Relaxed structures from a DFT study of interstitial Pd in Te (P3121)

They can include metastable forms and reference structures, such as a clean host or a free molecule. Learned potentials proposed many of the starting structures, and made any amorphous part.

A periodic cell (PdTe54, charge +2), relaxed in r2SCAN+rVV10 with forces of up to 0.22 eV/Å left:
55
Lattice="-13.4167 0 0 -6.7084 -11.6192 0 -6.7084 3.8731 11.8911" pbc="T T T"
Te -9.545 -8.816 0.008
Te -5.138 -8.809 0.018
Te -11.779 -4.924 0.013
Te -5.085 -1.084 0.013
Te -9.572 -1.044 0.01
Pd -16.09 -9.857 0.787
Te -12.167 -7.713 2.031
Te -7.799 -7.749 2.007
Te -16.808 -7.58 1.983
Te -14.429 -3.855 1.993
Te -10.022 -3.861 1.987
Te -5.548 -3.868 1.967
Te -12.292 0.006 1.994
Te -3.287 -0.011 1.976
Te -7.727 -0.01 2.092
Te -16.207 -2.825 3.927
Te -7.282 -2.82 3.921
Te -14.044 1.055 3.942
Te -13.989 -6.723 3.955
Te -9.569 -6.727 3.962
Te -11.772 -2.809 3.953
Te -9.52 1.029 4.023
Te -5.017 1.026 3.971
Te -18.613 -6.658 4.112
Te -22.986 -8.871 5.942
Te -20.714 -4.986 5.943
Te -11.818 -4.952 5.941
Te -16.231 -4.936 5.943
Te -18.554 -8.857 5.979
Te -14.005 -8.837 5.971
Te -18.494 -1.093 5.958
Te -14.03 -1.06 5.953
Te -9.542 -1.04 5.995
Te -21.131 -7.799 7.891
Te -16.713 -7.761 7.889
Te -12.23 -7.736 7.948
Te -18.907 -3.876 7.887
Te -14.451 -3.866 7.932
Te -10.057 -3.897 7.91
Te -16.71 -0.005 7.932
Te -12.259 0.024 7.945
Te -7.715 0.033 7.953
Te -22.963 -6.747 9.833
Te -20.659 -2.758 9.819
Te -18.444 -6.727 9.882
Te -14.027 -6.712 9.878
Te -16.231 -2.838 9.871
Te -11.761 -2.802 9.891
Te -18.449 1.057 9.903
Te -14.024 1.083 9.889
Te -9.513 1.075 9.879
Te -20.533 -4.87 11.82
Te -14.021 -1.065 11.872
Te -22.921 -1.028 11.867
Te -7.336 2.789 11.885

A periodic cell (PdTe54), relaxed in r2SCAN+rVV10 with forces of up to 0.10 eV/Å left:
55
Lattice="-13.4167 0 0 -6.7084 -11.6192 0 -6.7084 3.8731 11.8911" pbc="T T T"
Te -9.565 -8.808 0.01
Te -11.781 -4.958 0.01
Te -7.318 -4.92 0.007
Te -2.852 -4.918 0.001
Te -14.039 -1.079 0.013
Te -5.066 -1.066 0.004
Pd -16.197 -10.061 0.788
Te -12.164 -7.699 2.029
Te -7.789 -7.738 1.994
Te -16.706 -7.628 2.034
Te -14.482 -3.86 1.99
Te -10.008 -3.877 1.992
Te -5.546 -3.858 1.996
Te -12.272 0.021 2.003
Te -3.277 0.001 1.985
Te -7.767 -0.033 2.071
Te -9.542 -6.696 3.949
Te -16.236 -2.829 3.946
Te -11.764 -2.827 3.939
Te -18.521 -6.668 3.991
Te -13.978 -6.689 3.969
Te -7.31 -2.846 3.954
Te -14.024 1.037 3.963
Te -5.029 1.027 3.955
Te -9.551 1.065 4.001
Te -18.478 -8.818 5.94
Te -9.586 -8.841 5.925
Te -14.021 -8.804 5.965
Te -20.748 -4.963 5.979
Te -16.255 -4.941 5.958
Te -11.782 -4.934 5.95
Te -18.494 -1.085 5.951
Te -14.02 -1.066 5.965
Te -9.559 -1.007 5.982
Te -21.168 -7.784 7.864
Te -16.681 -7.737 7.929
Te -12.214 -7.729 7.939
Te -18.918 -3.86 7.91
Te -14.472 -3.864 7.935
Te -10 -3.869 7.916
Te -16.703 -0.006 7.928
Te -12.221 0.026 7.934
Te -7.757 0.046 7.946
Te -22.937 -6.758 9.823
Te -20.663 -2.772 9.844
Te -11.745 -2.793 9.848
Te -18.461 -6.722 9.868
Te -14.009 -6.723 9.883
Te -16.237 -2.83 9.882
Te -18.46 1.012 9.887
Te -14.001 1.062 9.886
Te -9.542 1.078 9.898
Te -11.78 -4.915 11.87
Te -20.627 -4.833 11.881
Te -16.287 2.782 11.872

A periodic cell (PdTe54, charge +1, atomic moments summing to 0.7 μB), relaxed in r2SCAN+rVV10 with forces of up to 0.13 eV/Å left:
55
Lattice="-13.4167 0 0 -6.7084 -11.6192 0 -6.7084 3.8731 11.8911" pbc="T T T"
Te -18.463 -8.854 0.017
Te -9.556 -8.81 0.019
Te -16.26 -4.935 0.007
Te -11.771 -4.915 0.018
Te -7.323 -4.941 0.013
Te -9.639 -1.07 0.021
Te -5.087 -1.059 0.027
Te -0.655 -1.109 0.014
Pd -15.97 -9.907 0.479
Te -7.787 -7.755 2.004
Te -16.717 -7.704 2.01
Te -14.483 -3.861 2
Te -5.543 -3.86 1.991
Te -10.013 -3.844 1.999
Te -12.303 -0.042 2.015
Te -3.283 0.004 2.002
Te -12.097 -7.639 2.068
Te -7.809 0.011 2.063
Te -16.246 -2.827 3.948
Te -11.789 -2.816 3.947
Te -7.296 -2.815 3.932
Te -18.537 -6.693 4.04
Te -13.965 -6.675 3.965
Te -9.535 -6.71 3.984
Te -14.055 1.012 3.962
Te -9.594 1.023 4.02
Te -5.016 1.052 3.977
Te -14.035 -8.824 5.942
Te -22.962 -8.853 5.96
Te -18.538 -8.842 5.979
Te -16.26 -4.952 5.955
Te -11.797 -4.953 5.952
Te -20.696 -4.938 5.961
Te -18.488 -1.062 5.957
Te -14.05 -1.088 5.975
Te -9.594 -1.058 5.983
Te -21.107 -7.786 7.889
Te -16.696 -7.768 7.916
Te -12.275 -7.757 7.931
Te -14.483 -3.872 7.935
Te -10.024 -3.857 7.907
Te -18.879 -3.816 7.897
Te -16.699 0.007 7.948
Te -7.773 0.046 7.94
Te -12.255 0.004 7.956
Te -23.033 -6.789 9.776
Te -20.631 -2.678 9.81
Te -18.437 -6.718 9.884
Te -14.045 -6.74 9.887
Te -16.239 -2.827 9.885
Te -11.748 -2.835 9.885
Te -18.48 1.042 9.897
Te -14.025 1.043 9.91
Te -9.557 1.057 9.9
Te -20.429 -4.749 11.815

A periodic cell (PdTe54, charge +1, atomic moments summing to 0.7 μB), relaxed in r2SCAN+rVV10 with forces of up to 0.23 eV/Å left:
55
Lattice="-13.4167 0 0 -6.7084 -11.6192 0 -6.7084 3.8731 11.8911" pbc="T T T"
Te -13.947 -1.085 0.01
Te -16.201 -5.054 0.068
Te -12.167 -7.787 1.949
Te -5.53 -3.889 1.926
Te -7.681 -0.029 1.921
Te -16.654 -7.782 1.96
Te -7.731 -7.787 1.96
Te -14.399 -3.908 1.998
Te -9.967 -3.91 1.969
Te -12.2 -0.015 1.994
Te -3.233 -0.04 1.962
Te -9.421 1.068 3.843
Te -9.485 -6.753 3.915
Te -18.433 -6.692 3.87
Te -13.91 -6.739 3.922
Te -16.196 -2.878 3.914
Te -11.748 -2.892 3.911
Te -7.256 -2.851 3.928
Te -14.011 1 3.913
Te -4.993 0.999 3.92
Te -9.495 -1.01 5.85
Te -22.928 -8.86 5.926
Te -18.486 -8.849 5.872
Te -13.945 -8.826 5.918
Te -20.695 -4.98 5.915
Te -16.213 -4.999 5.922
Te -11.75 -4.993 5.931
Te -14.136 -1.177 5.864
Te -18.45 -1.094 5.939
Pd -10.142 1.032 7.436
Te -21.134 -7.788 7.902
Te -16.688 -7.799 7.897
Te -12.173 -7.754 7.91
Te -18.916 -3.915 7.893
Te -14.446 -3.922 7.907
Te -9.968 -3.899 7.898
Te -16.679 -0.033 7.918
Te -12.48 -0.16 7.971
Te -7.67 0.045 7.966
Te -22.893 -6.725 9.85
Te -18.45 -6.743 9.863
Te -13.924 -6.716 9.874
Te -20.652 -2.877 9.867
Te -16.203 -2.88 9.862
Te -11.738 -2.919 9.879
Te -18.414 1.008 9.883
Te -14.102 1.059 9.94
Te -9.416 1.009 10.055
Te -25.171 -5.01 11.875
Te -20.676 -4.988 11.864
Te -16.227 -4.997 11.873
Te -18.454 -1.116 11.881
Te -14.051 -1.103 11.888
Te -16.226 2.783 11.861
Te -11.778 2.771 11.882

A periodic cell (PdTe54, charge +1, atomic moments summing to 0.7 μB), relaxed in r2SCAN+rVV10 with forces of up to 0.16 eV/Å left:
55
Lattice="-13.4167 0 0 -6.7084 -11.6192 0 -6.7084 3.8731 11.8911" pbc="T T T"
Te -14.035 -8.806 0.013
Te -9.599 -8.844 0.043
Te -5.117 -8.827 0.016
Te -11.807 -4.956 0.029
Te -5.127 -1.065 0.024
Te -9.553 -1.041 0.017
Te -0.619 -1.049 0.012
Te -14.456 -3.88 1.944
Te -9.951 -3.914 1.921
Te -7.769 -7.764 1.995
Te -16.744 -7.743 1.989
Te -12.247 -7.749 1.996
Te -5.538 -3.877 1.989
Te -7.762 0.025 2.006
Te -3.343 0.022 1.995
Te -12.221 0.052 1.973
Te -9.53 -6.738 3.949
Te -16.242 -2.839 3.892
Te -11.645 -2.762 3.928
Te -13.984 1.129 3.925
Te -18.485 -6.706 3.963
Te -13.997 -6.712 3.957
Te -7.279 -2.847 3.953
Te -9.527 1.073 3.951
Te -5.084 1.057 3.974
Pd -13.955 -3.502 5.159
Te -22.988 -8.814 5.968
Te -18.52 -8.8 5.974
Te -14.038 -8.815 5.961
Te -20.739 -4.936 5.963
Te -16.248 -4.945 5.986
Te -11.766 -4.922 5.985
Te -5.12 -1.056 5.982
Te -9.541 -1.015 5.98
Te -13.989 -0.888 6.005
Te -21.184 -7.729 7.95
Te -16.738 -7.725 7.948
Te -18.951 -3.857 7.947
Te -7.726 0.038 7.95
Te -12.242 -7.76 7.952
Te -14.499 -3.887 8.022
Te -9.994 -3.818 7.973
Te -16.757 0.017 7.962
Te -12.155 0.093 7.992
Te -22.948 -6.69 9.904
Te -18.5 -6.695 9.914
Te -14.002 -6.694 9.893
Te -20.714 -2.815 9.903
Te -11.762 -2.812 9.934
Te -18.487 1.064 9.932
Te -13.981 1.083 9.911
Te -9.504 1.074 9.903
Te -16.29 -2.842 9.972
Te -22.944 -1.062 11.878
Te -14.031 -1.067 11.884

A periodic cell (PdTe54), relaxed in r2SCAN+rVV10:
55
Lattice="-13.4167 0 0 -6.7084 -11.6192 0 -6.7084 3.8731 11.8911" pbc="T T T"
Te -13.986 -8.841 0.044
Te -5.132 -8.808 0.005
Te -16.718 -7.706 1.927
Te -5.483 -3.828 1.929
Te -3.247 0.028 1.949
Te -12.196 -7.725 1.979
Te -7.747 -7.729 1.968
Te -14.46 -3.861 1.957
Te -9.972 -3.837 1.985
Te -12.215 0.012 1.96
Te -7.727 0.029 1.953
Te -18.458 -6.653 3.9
Te -14.003 -6.702 3.901
Te -9.525 -6.718 3.907
Te -16.211 -2.809 3.922
Te -11.793 -2.84 3.903
Te -7.233 -2.761 3.862
Te -13.974 1.05 3.91
Te -9.501 1.115 3.857
Te -4.987 1.056 3.912
Te -22.943 -8.81 5.924
Te -18.485 -8.765 5.907
Te -14.022 -8.816 5.916
Te -11.924 -5.003 5.879
Te -16.247 -4.911 5.934
Te -7.285 -4.863 5.853
Te -14 -1.055 5.923
Te -9.557 -1.054 5.869
Te -18.413 -1.032 5.926
Pd -7.935 -2.764 7.367
Te -21.166 -7.711 7.899
Te -16.707 -7.699 7.89
Te -12.25 -7.736 7.896
Te -14.456 -3.856 7.91
Te -16.628 0.045 7.912
Te -12.206 0.014 7.896
Te -7.747 0.015 7.915
Te -10.249 -3.963 7.968
Te -18.883 -3.771 7.957
Te -18.458 -6.66 9.85
Te -13.967 1.079 9.842
Te -22.936 -6.722 9.873
Te -13.998 -6.703 9.863
Te -16.195 -2.807 9.874
Te -11.896 -2.801 9.922
Te -18.402 1.071 9.864
Te -9.52 1.073 9.856
Te -20.641 -2.782 10.006
Te -16.243 -4.927 11.878
Te -18.441 -1.036 11.885
Te -14.011 -1.018 11.873
Te -9.57 -1.036 11.876
Te -20.712 2.805 11.87
Te -16.241 2.803 11.87
Te -11.752 2.84 11.854

A periodic cell (PdTe54), relaxed in r2SCAN+rVV10 with forces of up to 0.19 eV/Å left:
55
Lattice="-13.4167 0 0 -6.7084 -11.6192 0 -6.7084 3.8731 11.8911" pbc="T T T"
Te -14.007 -8.804 0.034
Te -9.547 -8.808 0.03
Te -16.25 -4.909 0.017
Te -11.77 -4.945 0.036
Te -7.307 -4.902 0.017
Te -5.047 -1.052 0.043
Pd -16.734 -10.393 1.354
Te -16.717 -7.697 2.025
Te -12.202 -7.725 2.017
Te -7.762 -7.728 2.005
Te -9.987 -3.855 2.012
Te -14.474 -3.849 2.006
Te -5.532 -3.841 2.009
Te -12.387 -0.012 2.035
Te -3.25 0.017 2.016
Te -7.675 0.054 2.092
Te -9.526 -6.669 3.947
Te -18.499 -6.677 3.974
Te -13.951 -6.688 3.981
Te -16.23 -2.819 3.967
Te -11.744 -2.83 3.978
Te -7.285 -2.812 3.973
Te -14.084 1.075 4.01
Te -5.002 1.051 3.986
Te -9.454 1.058 4.106
Te -18.509 -8.807 5.976
Te -13.977 -8.792 5.999
Te -9.558 -8.774 5.967
Te -20.717 -4.927 5.971
Te -16.248 -4.928 5.977
Te -11.772 -4.928 5.968
Te -18.473 -1.062 5.988
Te -14.054 -1.053 5.99
Te -9.494 -1.08 6.055
Te -21.149 -7.715 7.91
Te -18.91 -3.862 7.948
Te -12.235 0.044 7.925
Te -16.698 -7.734 7.952
Te -12.199 -7.703 7.972
Te -14.464 -3.853 7.955
Te -9.97 -3.85 7.951
Te -16.684 0.01 7.964
Te -7.704 0.036 7.987
Te -11.742 -2.735 9.841
Te -22.884 -6.651 9.856
Te -18.453 -6.701 9.918
Te -14.017 -6.705 9.894
Te -20.649 -2.837 9.912
Te -16.227 -2.83 9.911
Te -18.449 1.022 9.907
Te -13.978 1.084 9.899
Te -9.519 1.066 9.907
Te -11.814 -4.891 11.852
Te -7.39 2.776 11.886
Te -16.206 2.867 11.874

A periodic cell (PdTe54, charge +2), relaxed in r2SCAN+rVV10 with forces of up to 0.13 eV/Å left:
55
Lattice="-13.4167 0 0 -6.7084 -11.6192 0 -6.7084 3.8731 11.8911" pbc="T T T"
Te -11.735 -4.904 0.01
Te -13.996 -8.871 0.069
Te -16.748 -7.693 1.911
Te -5.453 -3.861 1.891
Te -12.222 0.027 1.948
Te -3.253 0.011 1.938
Te -12.196 -7.724 2.002
Te -7.75 -7.72 1.961
Te -14.416 -3.851 1.958
Te -9.994 -3.84 1.997
Te -7.728 0.016 1.953
Te -7.182 -2.775 3.831
Te -18.456 -6.651 3.933
Te -13.988 -6.688 3.913
Te -9.534 -6.707 3.914
Te -16.183 -2.808 3.906
Te -11.8 -2.796 3.909
Te -13.978 1.063 3.901
Te -9.496 1.118 3.862
Te -4.986 1.071 3.919
Te -11.926 -4.986 5.835
Te -7.266 -4.849 5.848
Te -22.951 -8.807 5.933
Te -18.489 -8.795 5.903
Te -13.989 -8.814 5.924
Te -16.24 -4.899 5.932
Te -18.452 -1.028 5.907
Te -14.009 -1.048 5.92
Te -9.592 -1.024 5.863
Pd -7.953 -2.809 7.409
Te -21.161 -7.706 7.898
Te -16.708 -7.741 7.877
Te -12.222 -7.736 7.911
Te -14.468 -3.848 7.911
Te -16.687 0.036 7.906
Te -12.216 0.022 7.898
Te -7.79 0.024 7.884
Te -10.259 -3.988 7.954
Te -18.863 -3.776 7.98
Te -13.977 1.085 9.841
Te -22.926 -6.738 9.884
Te -18.427 -6.69 9.863
Te -13.983 -6.689 9.858
Te -16.199 -2.799 9.878
Te -11.864 -2.727 9.937
Te -18.437 1.082 9.869
Te -9.535 1.07 9.867
Te -20.609 -2.815 10.066
Te -14.017 -1.044 11.837
Te -16.245 -4.925 11.879
Te -11.834 -4.905 11.87
Te -9.545 -1.044 11.869
Te -20.717 2.809 11.863
Te -16.247 2.788 11.869
Te -11.762 2.813 11.859

A periodic cell (PdTe54, charge +2), relaxed in r2SCAN+rVV10:
55
Lattice="-13.4167 0 0 -6.7084 -11.6192 0 -6.7084 3.8731 11.8911" pbc="T T T"
Te -7.271 -4.899 0.042
Te -2.91 -4.92 0.046
Te -14.039 -1.091 0.016
Te -9.503 -1.024 0.021
Te -5.098 -1.047 0.019
Te -13.98 -8.815 0.117
Te -9.67 -8.751 0.087
Te -16.801 -7.777 1.963
Te -7.721 -7.797 1.951
Te -12.099 -7.739 2.035
Te -14.589 -3.892 2.038
Te -9.782 -3.816 1.994
Te -5.507 -3.835 2.022
Te -12.213 -0.009 2.005
Te -7.715 0.029 2.026
Te -3.292 0.028 1.985
Te -18.531 -6.757 3.942
Te -9.417 -6.748 3.94
Te -11.62 -2.769 3.885
Te -14.113 -6.928 3.998
Te -7.291 -2.792 3.973
Te -16.312 -2.731 3.971
Te -13.993 1.011 3.966
Te -9.521 1.056 3.961
Te -5.044 1.059 3.954
Te -11.333 -4.904 5.847
Te -14.074 -9.021 6.03
Te -18.559 -8.873 5.959
Te -22.956 -8.834 5.993
Pd -13.848 -5.267 6.001
Te -20.721 -4.907 6.021
Te -14.03 -1.07 5.976
Te -18.475 -1.046 5.959
Te -9.542 -1.041 5.984
Te -16.423 -4.83 6.078
Te -16.797 -7.746 7.935
Te -16.663 0.047 7.934
Te -12.236 -7.838 7.961
Te -21.151 -7.735 7.964
Te -19.047 -3.799 8.044
Te -14.624 -3.742 7.982
Te -12.249 0.021 7.958
Te -7.8 0.018 8.005
Te -9.851 -3.776 8.057
Te -18.436 1.19 9.811
Te -14.02 -6.774 9.903
Te -22.902 -6.674 9.924
Te -18.534 -6.677 9.897
Te -11.778 -2.854 9.892
Te -13.999 1.092 9.899
Te -9.582 1.093 9.92
Te -20.808 -2.791 10.023
Te -16.546 -2.576 10.222
Te -25.222 -5.005 11.87
Te -18.373 -0.99 11.874

A periodic cell (PdTe117, charge +2), relaxed in r2SCAN+rVV10 with forces of up to 0.11 eV/Å left:
118
Lattice="11.1806 11.6192 5.9455 -11.1806 11.6192 -5.9455 -6.7084 11.6192 11.8911" pbc="T T T"
Te -9.989 11.615 -3.955
Te -7.32 12.683 -1.984
Te -9.536 16.526 -1.97
Te -5.061 16.532 -2.004
Te -5.25 8.857 -1.869
Te -7.335 10.609 0.015
Te -2.87 10.602 0.022
Te -9.547 14.45 0.02
Te -0.607 14.444 0.007
Te -5.052 14.465 -0.013
Te -11.794 18.313 0.013
Te -7.306 18.341 -0.013
Te -2.831 18.328 0.007
Te -0.594 22.205 0.002
Te -0.621 6.601 0.121
Te -5.13 6.738 0.056
Te -5.496 19.376 1.931
Te -1.012 3.854 2
Te 3.428 3.864 1.988
Te 1.18 7.714 2.028
Te -3.316 7.755 1.999
Te -5.522 11.629 1.987
Te -1.036 11.603 1.99
Te 3.472 11.666 2.016
Te -12.198 15.483 1.985
Te -7.739 15.482 1.984
Te -3.26 15.485 1.966
Te 1.173 15.489 1.985
Te -14.478 19.372 1.972
Te -10 19.352 1.976
Te -1.043 19.357 1.985
Te 3.353 19.361 1.976
Te -3.259 23.223 1.984
Te -9.551 16.516 3.942
Te -11.82 20.396 3.918
Te -7.254 20.482 3.876
Te -5.033 24.305 3.947
Te -2.823 4.929 3.966
Te -5.096 8.82 3.991
Te -0.615 8.772 3.975
Te 3.878 8.795 3.951
Te -2.835 12.649 3.961
Te -7.307 12.676 3.987
Te 1.638 12.688 3.964
Te 6.145 12.683 3.987
Te -5.045 16.535 3.954
Te -0.61 16.545 3.957
Te 3.859 16.551 3.954
Te -2.819 20.414 3.969
Te 1.595 20.418 3.958
Te -0.598 24.278 3.967
Te -11.942 18.271 5.834
Te 1.632 10.596 5.936
Te 6.13 10.586 5.949
Te -5.059 14.478 5.948
Te 3.885 14.47 5.933
Te -7.313 18.427 5.868
Te -14.04 22.198 5.936
Te -9.591 22.195 5.939
Te -4.991 22.242 5.936
Te -7.285 26.079 5.918
Te -2.813 26.1 5.94
Te -7.308 10.598 5.959
Te -2.829 10.583 5.953
Te 8.375 14.429 5.974
Te -9.531 14.464 5.955
Te -0.626 14.468 5.954
Te -2.812 18.349 5.964
Te 1.632 18.335 5.955
Te -0.601 22.208 5.967
Pd -8.111 20.405 7.592
Te -5.505 11.62 7.938
Te -1.043 11.623 7.929
Te 3.424 11.651 7.895
Te -7.752 15.513 7.931
Te -3.288 15.505 7.94
Te 1.17 15.497 7.927
Te 5.667 15.497 7.922
Te -1.003 19.372 7.935
Te 3.408 19.364 7.944
Te -12.253 23.219 7.916
Te -7.754 23.206 7.898
Te -3.23 23.265 7.928
Te -9.99 27.091 7.918
Te -5.524 27.105 7.923
Te -5.517 19.442 7.958
Te 1.18 23.229 7.951
Te -10.329 19.163 8.053
Te 1.65 12.702 9.848
Te -7.298 12.662 9.908
Te -2.843 12.661 9.905
Te -9.553 16.489 9.937
Te -5.074 16.539 9.918
Te -0.605 16.544 9.911
Te 3.871 16.549 9.888
Te -2.783 20.407 9.908
Te 1.62 20.412 9.929
Te -9.559 24.257 9.909
Te -5.042 24.309 9.899
Te -0.598 24.297 9.935
Te -7.32 28.138 9.903
Te -2.831 28.156 9.896
Te -5.087 32.033 9.897
Te -7.23 20.423 10.127
Te -5.072 14.451 11.902
Te -0.604 14.46 11.885
Te -2.807 18.342 11.895
Te 1.638 18.322 11.904
Te 6.091 18.342 11.893
Te -0.6 22.222 11.924
Te -5.005 22.267 11.91
Te -2.827 26.072 11.905
Te -5.107 29.949 11.878
Te 3.429 19.349 13.878
Te -1.025 19.376 13.874
Te 1.212 23.242 13.883
Te -1.059 27.109 13.878
Te 1.646 20.409 15.86

A periodic cell (PdTe117, charge +2), relaxed in r2SCAN+rVV10:
118
Lattice="11.1806 11.6192 5.9455 -11.1806 11.6192 -5.9455 -6.7084 11.6192 11.8911" pbc="T T T"
Te -10.001 11.653 -3.97
Te -5.066 8.77 -1.974
Te -7.287 12.649 -1.981
Te -5.048 16.519 -1.991
Te -9.547 16.553 -1.973
Te -5.081 6.685 0.012
Te -0.592 6.702 0.027
Te -7.27 10.574 0.007
Te -2.85 10.57 0.012
Te -5.018 14.439 -0.014
Te -0.614 14.419 -0.003
Te -9.529 14.467 0.02
Te -7.279 18.31 0.02
Te -2.851 18.34 0.021
Te -11.75 18.351 0.02
Te -0.61 22.234 0.005
Te -7.645 15.421 1.937
Te -9.896 19.386 1.93
Te -1.042 3.87 2.009
Te 3.421 3.869 1.997
Te -3.306 7.727 1.992
Te 1.182 7.743 2.007
Te -5.467 11.591 1.975
Te -1.064 11.594 2
Te 3.439 11.588 2.023
Te -12.077 15.487 1.972
Te -3.26 15.467 1.983
Te 1.146 15.491 1.978
Te -14.52 19.344 2.01
Te -5.497 19.36 1.992
Te 3.324 19.562 1.988
Te -3.289 23.262 1.998
Te -1.167 19.4 2.062
Te -9.403 16.477 3.922
Te 3.883 16.521 3.935
Te -11.68 20.479 3.893
Te -0.601 24.363 3.916
Te -2.838 4.934 3.999
Te -5.092 8.771 3.975
Te -0.625 8.797 3.977
Te 3.876 8.778 3.989
Te -7.285 12.625 3.956
Te -2.855 12.635 3.982
Te 1.623 12.678 3.972
Te 6.114 12.679 3.97
Te -5.06 16.532 3.954
Te -0.624 16.537 3.963
Te -7.268 20.418 3.972
Te -2.93 20.461 4.03
Te -5.071 24.318 3.977
Te 1.355 20.559 4.271
Te -11.328 18.367 5.814
Te 1.642 10.596 5.948
Te -5.061 14.466 5.944
Te -0.598 14.458 5.934
Te 3.875 14.47 5.937
Te -14.031 22.212 5.945
Te -9.527 22.233 5.944
Te -0.565 22.228 5.945
Te -7.355 26.044 5.921
Te -7.307 10.565 5.963
Te -2.866 10.555 5.961
Te 6.122 10.6 5.959
Te -9.499 14.436 5.957
Te 8.34 14.454 5.964
Te -2.864 18.348 5.982
Te -7.254 18.356 5.967
Te 1.562 18.378 6.042
Te -5.071 22.235 5.969
Te -2.771 26.123 5.994
Te -5.522 11.64 7.931
Te -1.066 11.586 7.932
Te 3.436 11.635 7.918
Te -7.73 15.494 7.94
Te -3.287 15.512 7.926
Te 1.186 15.491 7.921
Te 5.652 15.5 7.932
Te -12.234 23.229 7.919
Te -7.754 23.242 7.933
Te -3.265 23.225 7.936
Te -9.993 27.079 7.911
Te -5.59 27.065 7.897
Te -9.841 19.447 8.048
Te -5.49 19.385 7.952
Te -1.067 19.369 7.958
Te 3.421 19.359 7.976
Te 1.296 23.233 7.952
Te -7.315 12.683 9.911
Te -2.842 12.674 9.909
Te 1.622 12.671 9.889
Te -9.526 16.527 9.921
Te -5.067 16.549 9.913
Te -0.615 16.53 9.906
Te 3.847 16.528 9.911
Te -7.312 20.427 9.932
Te 1.624 20.395 9.949
Te -0.543 24.221 9.917
Te -9.558 24.265 9.908
Te -5.067 24.261 9.947
Te -2.913 27.914 9.919
Te -7.332 28.119 9.906
Te -5.124 32.119 9.86
Te -2.844 20.41 9.954
Te -0.625 14.45 11.884
Te -5.07 14.471 11.901
Te -2.832 18.321 11.918
Te 1.617 18.305 11.918
Te 6.089 18.305 11.91
Te -5.066 22.189 11.922
Te -0.572 22.175 11.913
Pd -2.657 29.561 11.925
Te -2.828 25.873 11.962
Te -5.207 30.099 11.966
Te -1.043 19.354 13.896
Te 3.395 19.353 13.894
Te 1.21 23.241 13.886
Te -1.046 27.035 13.887
Te 1.618 20.422 15.87

A periodic cell (PdTe54, charge +1, atomic moments summing to 0.7 μB), relaxed in r2SCAN+rVV10 with forces of up to 0.12 eV/Å left:
55
Lattice="-13.4167 0 0 -6.7084 -11.6192 0 -6.7084 3.8731 11.8911" pbc="T T T"
Te -9.548 -8.823 0.045
Te -5.144 -8.834 0.047
Te -16.29 -4.95 0.039
Te -7.317 -4.927 0.016
Te -14.027 -1.102 0.025
Te -9.558 -1.12 0.03
Te -5.063 -1.075 0.021
Te -14.018 -8.91 0.126
Te -11.753 -4.933 0.061
Te -12.217 -7.757 2.046
Te -16.754 -7.73 1.975
Te -7.77 -7.741 2.023
Te -14.461 -3.886 2.014
Te -10.002 -3.871 2.047
Te -5.48 -3.866 1.963
Te -12.24 -0.02 2.005
Te -7.758 -0.01 2.008
Te -3.258 -0.006 1.999
Te -7.224 -2.763 3.883
Te -9.534 1.09 3.909
Te -18.479 -6.694 3.975
Te -14.019 -6.729 3.956
Te -9.548 -6.723 3.967
Te -11.819 -2.856 3.958
Te -16.218 -2.84 3.97
Te -13.992 1.022 3.959
Te -5.004 1.045 3.961
Te -11.953 -5.039 5.902
Te -7.267 -4.842 5.914
Te -9.601 -1.064 5.91
Te -22.96 -8.823 5.983
Te -18.508 -8.822 5.964
Te -14.025 -8.846 5.971
Te -16.263 -4.931 5.994
Te -14.023 -1.084 5.974
Te -18.435 -1.034 5.965
Pd -7.977 -2.792 7.486
Te -16.723 -7.76 7.942
Te -21.183 -7.722 7.949
Te -12.226 -0.014 7.948
Te -7.799 -0.01 7.944
Te -12.251 -7.775 7.957
Te -10.277 -4.026 8.007
Te -14.479 -3.877 7.97
Te -18.89 -3.788 8.031
Te -16.662 0.019 7.965
Te -22.953 -6.762 9.933
Te -18.458 -6.716 9.908
Te -14.005 -6.732 9.912
Te -16.21 -2.829 9.935
Te -18.437 1.043 9.915
Te -9.555 1.034 9.914
Te -13.982 1.054 9.895
Te -11.89 -2.804 9.982
Te -20.655 -2.841 10.118

A periodic cell (PdTe54, charge +1, atomic moments summing to 0.7 μB), relaxed in r2SCAN+rVV10:
55
Lattice="-13.4167 0 0 -6.7084 -11.6192 0 -6.7084 3.8731 11.8911" pbc="T T T"
Te -18.476 -8.798 0.015
Te -11.811 -4.941 0.031
Te -2.893 -4.941 0.028
Te -14.023 -1.158 0.013
Te -9.571 -1.061 0.036
Te -5.154 -1.067 0.006
Te -14.055 -8.783 0.05
Te -7.746 -7.691 1.793
Te -12.129 -0.118 1.904
Te -16.694 -7.73 2.028
Te -12.264 -7.745 2.031
Te -14.51 -3.903 2.017
Te -9.993 -3.843 1.984
Te -5.555 -3.83 2
Te -7.786 0.021 2.021
Te -3.366 -0.047 1.995
Te -9.473 -6.665 3.939
Te -11.766 -2.871 3.949
Te -14.048 0.572 3.889
Te -18.504 -6.707 3.967
Te -14.045 -6.721 3.979
Te -16.285 -2.899 3.981
Te -7.327 -2.796 3.951
Te -9.579 1.03 3.964
Te -5.07 1.013 3.982
Pd -21.033 -8.521 4.334
Te -18.588 -8.817 5.97
Te -14.092 -8.842 5.983
Te -16.347 -5.013 5.974
Te -11.822 -4.946 5.968
Te -7.381 -4.894 5.969
Te -9.601 -1.086 5.973
Te -5.146 -1.113 5.98
Te -22.956 -8.804 6.106
Te -14.054 -1.332 6.086
Te -10.031 -3.867 7.944
Te -12.312 -7.763 7.952
Te -21.196 -7.663 8.038
Te -16.734 -7.747 7.966
Te -14.53 -3.933 7.981
Te -19.006 -3.846 7.961
Te -16.764 -0.083 7.971
Te -12.262 -0.031 7.951
Te -7.819 -0.002 7.951
Te -18.5 -6.683 9.899
Te -16.298 -2.854 9.895
Te -20.751 -2.797 9.922
Te -11.794 -2.811 9.897
Te -18.511 1.014 9.905
Te -9.579 1.041 9.905
Te -14.03 1.061 9.871
Te -14.028 -6.751 9.956
Te -22.995 -6.644 9.961
Te -16.329 -4.995 11.871
Te -14.049 -0.994 11.877
